How well do first-principles methods describe CuPN2 (I-42d)?

### Lattice constant c
| source | value | notes |
|---|---|---|
| measured | 7.616 Å | powder X-ray diffraction |
| DFT-PBEsol | 7.756 Å | calculated |
| DFT-HSE06 | 7.621 Å | calculated |
| DFT-r2SCAN | 7.671 Å | calculated |
| DFT (LDA) | 7.745 Å | calculated |

### Lattice constant a
| source | value | notes |
|---|---|---|
| measured | 4.503 Å | powder X-ray diffraction |
| DFT-r2SCAN | 4.46 Å | calculated |
| DFT-HSE06 | 4.483 Å | calculated |
| DFT-PBEsol | 4.417 Å | calculated |
| DFT (LDA) | 4.372 Å | calculated |